HSE06+D3(BJ) predicts that OsO2F4 [P6_1] (under biaxial strain of +1% in the (0001) plane) has a volume of 14.7 Å³ per atom. DFT-r2SCAN gives hcp Ni [P63/mmc] (-1% biaxial strain in the (10-10) plane) a volume of 10.4 Å³ per atom. When unstrained Ni (Fm-3m) is measured, the volume is 10.94 Å³/atom (diffraction). DFT-PBEsol gives hexagonal Ni2Si a volume of 10.6 Å³ per atom. In the lab, it shows a volume of 10.22 Å³/atom (diffraction). GFN1-xTB (tight binding) predicts that h-BN [P63/mmc] (-3% biaxial strain in the (0001) plane) has a volume of 8.7 Å³ per atom. Experimentally, unstrained BN (P63/mmc) has a volume of 9.04 Å³/atom (diffraction). DFT-r2SCAN predicts that RuNi3Al4 [P4/mmm] has a volume of 12.1 Å³ per atom. DFT-r2SCAN gives Sr2ScAuO6 [Fm-3m] (under an applied pressure of 6 GPa) a volume of 12.6 Å³ per atom. DFT-PBEsol predicts that GdCo5 [P6/mmm] (remark: not the ground state) has a volume of 13.2 Å³ per atom. Measurements on it find a volume of 14.16 Å³/atom (diffraction). DFT-PBEsol gives LiRuPb2O6 [R3] (remark: doubtful) a volume of 12.2 Å³ per atom. DFT-HSE06 predicts that BiNbO4 [C2/c] (under biaxial strain of -1.5% in the (010) plane) has a volume of 12.9 Å³ per atom. As measured, unstrained BiNbO4 (P-1) has a volume of 13.55 Å³/atom (diffraction). DFT-PBEsol predicts that Si4CSn3 [Cm] (at 0.5 GPa) has a volume of 21.2 Å³ per atom. DFT-PBEsol predicts that Na3VTe4 [R3m] (at 6 GPa) has a volume of 24.3 Å³ per atom. CHGNet 0.3.0 (machine-learned potential) predicts that Na2NiPbO4 [P2/m] has a volume of 12.4 Å³ per atom.